Computed values

## CF$_{4}$ phase II, at a pressure of 1 GPa
rVV10 results
electron effective mass: 0.66 m_e

## tetragonal BeFeSi [#107]
HSE results
formation energy: -0.08 eV/atom

## orthorhombic CaZrO$_{3}$ [#38]
HSE results
calculated smallest direct gap: 5.623 eV
median energy of the optical transitions: 10.22 eV

## Fe2CoPt3 [P2/m]
r²SCAN results
lattice constant a: 4.617 Å
lattice constant b: 2.711 Å
lattice constant c: 6.596 Å
density: 15.21 g/cm³
mean distance to the nearest neighbour: 2.659 Å
β of the conventional cell: 92.03 °

## orthorhombic Ag$_{2}$HgSnS$_{2}$Se$_{2}$ [#42]
PET-OMat-S (machine-learned potential) results
volume: 27.2 Å³/atom

## hexagonal Li$_{2}$Ba$_{2}$SbBi [#187]
HSEsol results
calculated smallest direct gap: 1.259 eV

## monoclinic HgN$_{4}$H$_{8}$Cl$_{2}$ [#12]
GGA-PBEsol results
formation energy: -0.35 eV/atom

## Li3Cu7 [C2/m]
r²SCAN results
density of states within about 0.2 eV of the Fermi level: 0.302 states/eV per atom

## tetragonal MnNi$_{2}$Ga [#123]
PBEsol+DMFT results
remark: not the ground state
largest lasting moment of a d shell in the paramagnet: 3.348 μB
largest instantaneous moment of a d shell: 3.530 μB

## rhombohedral Sc$_{2}$SbBi [#166]
optB88-vdW results
density of states within about 0.2 eV of the Fermi level: 0.191 states/eV per atom
mean Fermi velocity: 6.119 10⁵ m/s

## C10H4F2O2S [Pnma]
HSE06+D3 results
lattice constant a: 19.96 Å
lattice constant b: 11.48 Å
density: 1.735 g/cm³
mean distance to the nearest neighbour: 1.258 Å
experimental value: a = 19.837 Å (single crystal, 120 K, single-crystal X-ray diffraction, on the paper's own axes)

## tetragonal Nb$_{6}$IrCo [#139]
GGA-PBEsol results
density: 10.36 g/cm³
mean distance to the nearest neighbour: 2.746 Å
lattice constant a: 4.555 Å
lattice constant c: 12.49 Å
mean distance from the Nb site to its first shell of neighbours: 2.910 Å

## Mg8SeTe7 [Pmm2], +3% uniaxial strain along [010]
CHGNet 0.3.0 (machine-learned potential) results
energy relative to the unstrained cell: 1.677 meV/atom
uniaxial stress, positive in tension: 0.512 GPa

## Ag3Ga2AlSeS5 [P1]
r²SCAN results
formation energy: -0.71 eV/atom

## orthorhombic SmV$_{2}$Fe$_{5}$Co$_{5}$ [#44]
GGA-PBE results
formation energy: -0.07 eV/atom

## BaSrS2O8 [P-3m1]
LDA results
bulk modulus: 72 GPa